According to r²SCAN, Sc₃ZrN₄ (space group Pm3̄m) has a compression modulus of 229 GPa. At the r²SCAN level, Al₄GeO₈ (space group P4̄m2) shows a compression modulus of 206 GPa. According to r²SCAN, MgCo₂O₄ (space group Pnma) has a compression modulus of 236 GPa. At the r²SCAN+rVV10 level, Tl₂RhIrS₄ (space group R3̄m) shows a compression modulus of 80 GPa. At the r²SCAN+U level, LaMoO3 (space group R-3) shows a compression modulus of 136 GPa. At the r²SCAN level, NaPd₃Hg₅ (space group P6/mmm) shows a compression modulus of 65 GPa. According to r²SCAN+rVV10, CdGeAs2 (space group Pna21) has a compression modulus of 64 GPa. Experimentally, CdGeAs2 (I-42d) has a bulk modulus of 69.9 GPa (from the measured elastic constants of Hailing et al. 1982). According to r²SCAN+rVV10, AgGa₃ (space group Pmm2) has a compression modulus of 75 GPa. At the r²SCAN+U level, TiTaO₄ (space group P2₁/c) shows a compression modulus of 226 GPa. At the r²SCAN level, Zr2N (space group P42/mnm) shows a compression modulus of 184 GPa. At the r²SCAN level, GaP shows a compression modulus of 88 GPa. Measurements on GaP (F-43m) find a bulk modulus of 87.5 GPa (zinc blende, single crystal, single-crystal XRD in diamond anvil cell). According to r²SCAN, Ti₄VSiB₂ (space group I4/mcm) has a compression modulus of 169 GPa. According to r²SCAN, LuCu₂ScS₄ (space group P3m1) has a compression modulus of 87 GPa. According to r²SCAN+U, V₃(BO₃)₂ (space group Pnnm) has a compression modulus of 148 GPa. According to r²SCAN+rVV10, PtSnTe₂Cl₂ (space group R3̄m) has a compression modulus of 27 GPa. According to GGA-PBEsol, Tm2BeB3C2 (space group Pmc21) has a compression modulus of 178 GPa.